LAK gives wurtzite-stannite CdGeLi2S4 an E_f of -1.1 eV per atom.

Experimentally, Na2S2 (P63/mmc) has a formation enthalpy of -398 kJ/mol (powder, 298.15 K, experimental value quoted from the National Bureau of Standards tables). DFT (PBE) predicts that β-Na2S2 has an E_f of -0.8 eV per atom.

PBE+D3 predicts that GaGd4S9Sb [Aea2] has an E_f of -1.7 eV per atom.

In experiments on GdPt2 (Fd-3m), the formation enthalpy is -299.9 kJ/mol (powder, direct synthesis calorimetry). vdW-DF2 gives GdPt2 [Fd-3m] an E_f of -1.1 eV per atom.